crystal; space group; system; functional; remark; result; experimental value
tungsten hafnium selenide WHfSe4; -; 2D sheet; rSCAN; -; electron work function 5.80 eV; -
delafossite silver indium oxide; R-3m; under biaxial strain of -2.4% in the (10-10) plane; PET-OMAD-S (machine-learned potential); without LO-TO splitting; highest Γ-point phonon frequency 634 1/cm; unstrained AgInO2 (3-layer polytype, R-3m): highest zone-centre phonon 614 cm⁻¹ (powder, Raman)
ZrTiN2; P-6m2; -; WC; -; total magnetic moment per atom 0.13 μ_B/atom; -
HfNb3Si4; Pmmn; -; PET-OMAD-S (machine-learned potential); -; minimum optical phonon frequency ω_min at the Γ point (imaginary modes negative) -59.64 1/cm; -